Computed values

Cu2Ge4Sb5As (Cm) by r2SCAN+SOC → V/N 27 Å3/atom
aluminum arsenate (AlAsO4) (Cmmm) by mBJ → me* 0.38 mₑ
zirconium germanate (ZrGeO4) (I41/amd), -0.5% biaxial strain in the (001) plane by PET-MAD-S 1.6 (machine-learned potential) → V/N 12 Å3/atom; vs measured: unstrained ZrGeO4 (I41/a): volume = 10.41 Å³/atom (diffraction)
ScGaAl2N4 (P2/m) by r²SCAN → E_form -1.3 eV/atom
Ag9Li (P4/mmm) by PET-OMat-S (machine-learned potential) → lowest zone-center optical phonon frequency (negative if imaginary) 30.96 cm^-1
kotulskite (PdTe) (P63/mmc), -2.25% uniaxial strain along [0001], other dimensions held by r2SCAN+SOC → electronic density of states near the Fermi level (within about 0.2 eV) 0.517 states/eV per atom, mean Fermi velocity ⟨vF⟩ 5.455 10⁵ m/s, E_strain 5.379 meV atom⁻¹, uniaxial tensile stress (negative in compression) -3.643 GPa
MgAg2SnS4 (P-42m) by DD-r2SCANH → theoretical E_gap 1.7 eV
B20 NiSi (P213), +2.4% uniaxial strain along [001] by PET-MAD-S 1.6 (machine-learned potential) → V/N 11 Å3/atom; vs measured: unstrained NiSi (Pnma): volume = 12.10 Å³/atom (diffraction)